Calculated properties

1. intermetallic RhPd6Pt in P4/mmm: r²SCAN average volume per atom 14.9 Å³ per atom
2. CaFe2(PO4)2(OH) in Pbam: r²SCAN+U average volume per atom 11.1 Å³ per atom; vs observed: volume 10.98 Å³/atom (diffraction)
3. ZrH2Se in R3m: r²SCAN average volume per atom 12.4 Å³ per atom
4. CaBi2F8 (calcium bismuth fluoride) in C2/m: r²SCAN average volume per atom 13.8 Å³ per atom
5. V4Mo3Al in P4/mmm: r²SCAN average volume per atom 14.3 Å³ per atom
6. CaCuAs2 in Pnma: r²SCAN average volume per atom 19.9 Å³ per atom
7. Ca5Zn2Sb (calcium zinc antimonide) in I4/mcm: r²SCAN average volume per atom 29.4 Å³ per atom
8. SrNi2B2N in I4/mmm: r²SCAN average volume per atom 11.2 Å³ per atom
9. Mg3Mn2O8 (magnesium manganese oxide) in Cmce: r²SCAN+U average volume per atom 10.8 Å³ per atom
10. intermetallic Nb6Cu7 in R-3m: r²SCAN average volume per atom 14.4 Å³ per atom
11. CuTc2O8 (copper technetium oxide) in P-1: r²SCAN+rVV10 average volume per atom 14.1 Å³ per atom
12. intermetallic CoNiPd4 in Cmmm: r²SCAN average volume per atom 13.8 Å³ per atom